According to DFT-r2SCAN, TlUF6 in R-3 has a volume of 16.9 Å³/atom.
According to DFT-PBEsol, Cd5Hg2Se7 in R3m has a volume of 28.5 Å³/atom.
At the DFT-HSE06 level, ScMg5 in Cm (at 1 GPa) shows a volume of 22.8 Å³/atom.
According to MACE-MPA-0+D3(BJ) (machine-learned potential), SrMnIn3 in Pm-3m has a volume of 26.2 Å³/atom.
At the MACE-MPA-0 (machine-learned potential) level, LaAu2Cd2 in I4/mmm shows a volume of 24.1 Å³/atom.
According to CHGNet 0.3.0 (machine-learned potential), UOsGa5 in P4/mmm has a volume of 18.3 Å³/atom.
According to GFN1-xTB (tight binding), ordered Si0.5Sn0.5 in P6_3mc ((0001) plane strained biaxially by +2%) has a volume of 28.2 Å³/atom.
According to vdW-DF3-opt2, V3In in P6_3/mmc has a volume of 15.3 Å³/atom.
At the DFT (LDA) level, PbCO3 in Pmmn (at 2 GPa) shows a volume of 11.2 Å³/atom. When PbCO3 (Pnma) at ambient pressure is measured, the volume is 13.54 Å³/atom (diffraction).
At the PET-MAD-S 1.6 (machine-learned potential) level, ZrMo2C2 in Immm shows a volume of 13.2 Å³/atom.
According to DFT-PBEsol, Cu2HgSnTe4 in I-42m (+1.2% uniaxial strain along [001]) has a volume of 29.6 Å³/atom.
At the MS-B86bl level, Bi2Te3 in R-3m shows a volume of 32.8 Å³/atom. In the lab, it shows a volume of 33.87 Å³/atom (diffraction).
At the DFT-r2SCAN level, NbMo3CN3 in P3m1 ((0001) plane strained biaxially by +2.4%) shows a volume of 10.7 Å³/atom.
According to PET-OMat-S (machine-learned potential), 4H-SiC in P63mc has a volume of 10.5 Å³/atom. Experiment gives SiC (R3m) a volume of 10.33 Å³/atom (diffraction).
At the PET-OMat-S (machine-learned potential) level, Ag2Al in Pmmn (-1% biaxial strain in the (001) plane) shows a volume of 17.0 Å³/atom.
At the DFT-PBEsol level, Ti5MoCo4 in P4/mmm ((001) plane strained biaxially by +2.25%) shows a volume of 13.5 Å³/atom.
At the rVV10 level, ordered Zr0.2Ti0.8Se2 in P-3m1 (at 2 GPa) shows a volume of 22.0 Å³/atom.
According to MS-B86bl, BaRhRuSn2 in P4/nmm has a volume of 23.2 Å³/atom.
According to DFT-PBEsol, Mg2CdHg4Te7 in R3m has a volume of 34.2 Å³/atom.
At the DFT-PBEsol level, TaNb3As2N2 in Cm shows a volume of 13.8 Å³/atom.
At the DFT-r2SCAN level, Ag2In3Sn in C2/m shows a volume of 22.8 Å³/atom.
According to DFT-r2SCAN, Ni2AuIn2 in P3m1 has a volume of 16.8 Å³/atom.
According to DFT-PBEsol, PdAg2Se in Cmcm has a volume of 17.6 Å³/atom.
According to LDA+U, CdHg3Zn3Te7 in R3m has a volume of 30.6 Å³/atom.
According to rev-vdW-DF2, PoPBr in P3m1 has a volume of 27.3 Å³/atom.
According to MS-B86bl, monoclinic NbTe2 in C2/m has a volume of 27.1 Å³/atom. Measurements on it find a volume of 26.20 Å³/atom (diffraction).
According to PET-MAD-S 1.6 (machine-learned potential), KLiPb2S3 in Cm has a volume of 31.4 Å³/atom.
At the DFT-r2SCAN level, K2MgBr2Cl2 in I4/mmm shows a volume of 28.9 Å³/atom.
According to optB88-vdW, cubic antiperovskite Sr3SnO has a volume of 27.2 Å³/atom.
According to HSE06+D3(BJ), C28H20N2O4 in C2/c (at 3 GPa) has a volume of 8.2 Å³/atom. Experimentally, C28H20N2O4 (C2/c) at ambient pressure has a volume of 9.51 Å³/atom (123 K, diffraction).
According to SevenNet-l3i5+D3(BJ) (machine-learned potential), RbYO2 in R-3m has a volume of 17.2 Å³/atom.
According to r²SCAN+D3(BJ), C2N2Te3 in Pnma has a volume of 25.6 Å³/atom.